Calculated properties

Experiment gives ZrSe3 (P21/m) an optical gap of 1.25 eV (ZrSe3 type). We ran HSE on ZrSe3 (space group No. 11) and found that its calculated Eg^dir is 1.10 eV and its bandgap calculated with spin–orbit coupling (SOC) is 0.63 eV. When C2Cl4F2 (space group No. 12) is calculated with HSE, the calculated Eg^dir is 6.60 eV. We ran HSE on Rb2KZn2F7 (space group No. 139) and found that its calculated Eg^dir is 7.93 eV. We ran HSE on NaScSnO4 (space group No. 26) and found that its calculated Eg^dir is 4.62 eV. When ZnCN2 (space group No. 122) is calculated with HSE, the calculated Eg^dir is 5.24 eV, the density ρ is 3.26 g/cm3 and the energy relative to competing phases is -85 meV atom⁻¹. Measurements on Tl2O3 (Ia-3) find a band gap of 1.4 eV. When avicennite (Tl2O3) is calculated with HSE, the calculated Eg^dir is 0.22 eV. We ran HSE on Zn2HfO4 (space group No. 95) and found that its calculated Eg^dir is 4.64 eV. Experimentally, AgAlTe2 (I-42d) has a band gap of 2.27 eV (300 K, room-temperature measurement quoted from Tell et al.). We ran HSE06+D3 on chalcopyrite AgAlTe2 and found that its calculated Eg^dir is 2.31 eV, its bandgap calculated with spin–orbit coupling (SOC) is 2.11 eV, its density ρ is 5.54 g/cm3 and its energy relative to competing phases is -28 meV atom⁻¹. In the lab, BaF2 (Fm-3m) shows a smallest direct gap of 11.0 eV (fluorite, single crystal, Γ15-Γ1 interband transition, above exciton peak, reflection spectra) and a band gap of 10.5 eV. We ran HSE on fluorite-type BaF2 and found that its calculated Eg^dir is 8.87 eV and its bandgap calculated with spin–orbit coupling (SOC) is 8.74 eV. When Ba2ZnTeO6 (space group No. 225) is calculated with HSE, the calculated Eg^dir is 2.62 eV. When CaGd2O4 (space group No. 227) is calculated with HSE, the calculated Eg^dir is 5.49 eV and the bandgap calculated with spin–orbit coupling (SOC) is 5.33 eV. We ran HSE on Li2AgF4 (space group No. 15) and found that its calculated Eg^dir is 2.93 eV. We ran HSE on wurtz-stannite Li2CdGeO4 and found that its calculated Eg^dir is 4.34 eV and its bandgap calculated with spin–orbit coupling (SOC) is 4.18 eV. In the lab, CuGaO2 (Pna21) shows a band gap of 1.47 eV (powder, diffuse reflectance absorption edge). We ran HSE on delafossite CuGaO2 and found that its calculated Eg^dir is 3.82 eV. When AgCu2PSe4 (space group No. 121) is calculated with HSE, the calculated Eg^dir is 1.25 eV. We ran HSE on AgZn2AlTe4 (space group I-42m) and found that its calculated Eg^dir is 2.08 eV and its bandgap calculated with spin–orbit coupling (SOC) is 1.83 eV.